Simulation summary

compound	space group	system	theory	result	measured
β-beryllium oxide	-	(100) in-plane biaxial strain of +2.4%	r2SCAN	volume 7.4 A^3/atom	unstrained BeO (P42/mnm): volume = 6.97 Å³/atom (diffraction)
CaSr<sub>2</sub>S<sub>3</sub>	P-3m1, #164	-	r2SCAN	shear modulus (VRH average) 37.09 GPa; isotropic Young's modulus in the Voigt–Reuss–Hill (VRH) scheme 90.84 GPa; stiffness matrix element C11 101.2 GPa; stiffness matrix element C12 28.33 GPa; stiffness matrix element C13 35.08 GPa	-